Calculated properties

r2SCAN run on ZnGaAsS [R3m], In substituting for Ga, 1 in 13 finished: lattice constant a = 3.936 Å, lattice constant c = 19.21 Å, mean distance from the doped site to its 4 nearest neighbours = 2.546 Å, change in volume per atom = 1.009 %
r2SCAN run on TiTaPtAl3 [Amm2], Ni substituting for Pt, 1 in 6 finished: lattice constant a = 3.885 Å, lattice constant b = 3.870 Å, lattice constant c = 12.36 Å, mean distance from the doped site to its 12 nearest neighbours = 2.765 Å, change in volume per atom = -0.681 %
r2SCAN run on Zn₇MgS₅Se₃ [P3m1], P_{S} defect (site 5 of 5), 1/15 substitution finished: lattice constant a = 3.894 Å, lattice constant c = 25.74 Å, mean distance from the doped site to its 4 nearest neighbours = 2.365 Å, change in volume per atom = 0.106 %
PBEsol run on Mn6Co5Pt [Immm] finished: lattice constant a = 4.043 Å, lattice constant b = 5.738 Å, lattice constant c = 12.11 Å
r2SCAN run on Hf₅ZrCo₄ intermetallic [P4/mmm] finished: lattice constant a = 3.178 Å, lattice constant c = 17.07 Å, density = 11.75 g/cm³, mean distance to the nearest neighbour = 2.786 Å, shortest distance between two atoms = 2.741 Å
PBEsol run on Rh₅Co₇ intermetallic [P3m1], Ag_{Rh} defect (site 4 of 5), 6.67% Ag-doped finished: lattice constant a = 2.601 Å, lattice constant c = 24.70 Å, mean distance from the doped site to its 12 nearest neighbours = 2.620 Å, change in volume per atom = 0.669 %
r2SCAN run on Nb₂Hf₂CN₂ [C2], P_{C} defect, 1/5 substitution finished: lattice constant a = 6.396 Å, lattice constant b = 9.041 Å, lattice constant c = 4.484 Å, mean distance from the doped site to its 6 nearest neighbours = 2.416 Å, change in volume per atom = 2.780 %
r2SCAN+D3(BJ) run on zirconium niobium telluride Zr₃NbTe₈ [R-3m], Al_{Nb} defect, 1/4 substitution finished: lattice constant a = 7.842 Å, lattice constant c = 20.90 Å, mean distance from the doped site to its 6 nearest neighbours = 2.823 Å, change in volume per atom = 0.948 %
r2SCAN run on Hg₂Cd₄S₅Se [P3m1] finished: lattice constant a = 4.209 Å, lattice constant c = 20.57 Å
r2SCAN run on ScIn2S4 [Imma], Ga substituting for In (4-fold site), 1 in 8 finished: lattice constant a = 7.604 Å, lattice constant b = 7.661 Å, lattice constant c = 11.09 Å, mean distance from the doped site to its 4 nearest neighbours = 2.334 Å, change in volume per atom = -1.131 %
r2SCAN run on Ga₃NP₂ [I-4m2] finished: lattice constant a = 3.651 Å, lattice constant c = 15.26 Å
PBEsol run on bcc Cr finished: lattice constant a = 2.814 Å, density = 7.748 g/cm³, mean distance to the nearest neighbour = 2.437 Å, shortest distance between two atoms = 2.437 Å; vs observed: a = 2.885 Å (annealed, X-ray diffraction), density = 7.1 g/cm³ (given as specific gravity)
PBEsol run on Fe₅Al₃ intermetallic [Im-3m], Ga_{Al} defect, 1/12 substitution finished: lattice constant a = 5.634 Å, mean distance from the doped site to its 8 nearest neighbours = 2.431 Å, change in volume per atom = 0.149 %
PBEsol run on hexagonal SnPt, Ag_{Sn} defect, 1/16 substitution finished: lattice constant a = 4.113 Å, lattice constant c = 5.448 Å, mean distance from the doped site to its 6 nearest neighbours = 2.779 Å, change in volume per atom = -0.378 %
r2SCAN+D3(BJ) run on AsS₂ [P2₁] finished: lattice constant a = 7.161 Å, lattice constant b = 10.02 Å, lattice constant c = 7.921 Å, β of the conventional cell = 106.2 °; vs observed: a = 7.916, b = 9.937, c = 7.118 Å (on the paper's own axes)
r2SCAN run on CV₂ [P-3m1], Sn_{V} defect, 16.7% Sn-doped finished: lattice constant a = 2.935 Å, lattice constant c = 4.717 Å, mean distance from the doped site to its 3 nearest neighbours = 2.402 Å, change in volume per atom = 9.052 %